How well do first-principles methods describe CsV2S2O (P4/mmm)?

### Lattice constant c
| source | value | notes |
|---|---|---|
| r²SCAN | 7.581 Å | calculated |
| measured | 7.479 Å | X-ray diffraction |

### Lattice constant a
| source | value | notes |
|---|---|---|
| r²SCAN | 3.967 Å | calculated |
| measured | 3.946 Å | X-ray diffraction |